Computed values

tetragonal ordered Hf0.5Zr0.5O2 in P-4m2; HSE06; total magnetic moment per atom 0.00 μB/atom
monoclinic copper pyrovanadate (Cu2V2O7) in C2/m; PBEsol; bandwidth W of the frontier d manifold 0.93 eV; largest hopping integral in the frontier d bands 0.168 eV; spread in frontier d-orbital energies ε_d 0.00 eV
CsAgF5 in P4/nmm; r2SCAN+rVV10; formation energy from the elements -1.70 eV atom⁻¹
double perovskite calcium orthotellurate; G0W0@r2SCAN; offset of the lowest direct bandgap above the fundamental bandgap in one-shot GW before excitonic corrections 0.30 eV
monoclinic hafnium tungstate (HfW2O8) in C2/c; r2SCAN; ε_∞ (r2SCAN) 4.28
orthorhombic Co2NaO4 in Pmm2; r2SCAN+U; formation energy from the elements -1.31 eV atom⁻¹
triclinic SnNiSbAs in P-1; r2SCAN; calculated band gap E_g 0.00 eV
trigonal CsBiS2O8 in P-3; r2SCAN; total magnetic moment per atom 0.00 μB/atom
orthorhombic CrMgRb2F6 in Cmmm; r2SCAN+U; ferromagnetic stabilization energy relative to the lowest competing magnetic order -2 meV per magnetic atom
monoclinic V2CuNaO6 in C2/c; r2SCAN; formation energy from the elements -2.21 eV atom⁻¹
NaScBe4P4 in P-3m1; HSE06; calculated minimum direct energy gap 1.35 eV
monoclinic PdSeS in Cc; HSE06; calculated minimum direct energy gap 1.96 eV; vs measured: PdSeS (alloy, Pbca): band gap 0.65 eV
rock-salt ZrN in Fm-3m; PBE; volume per atom 12.1 Å3/atom; vs measured: volume 11.99 Å³/atom (diffraction)
orthorhombic Hf3YbO7 in Cmcm; r2SCANh; calculated minimum direct energy gap 0.67 eV; density 10.02 g/cm³; decomposition energy (negative if stable) 54 meV/atom
tetragonal Pt2SeBr2 in I-4m2, gap: HSE06; the Bethe-Salpeter equation (on r2SCAN's bands); Bethe-Salpeter binding energy E_b of the first singlet exciton 0.337 eV; first bright exciton energy above S_1 0.000 meV; total oscillator strength of the lowest bright exciton 0.29 per nm³; oscillator strength of the first bright exciton along its strongest polarization direction 0.4 per nm³; singlet–triplet exchange splitting of the lowest exciton 90.1 meV
hexagonal Be6Pt3Ce in P63/m; PBE; total magnetic moment per atom 0.00 μB/atom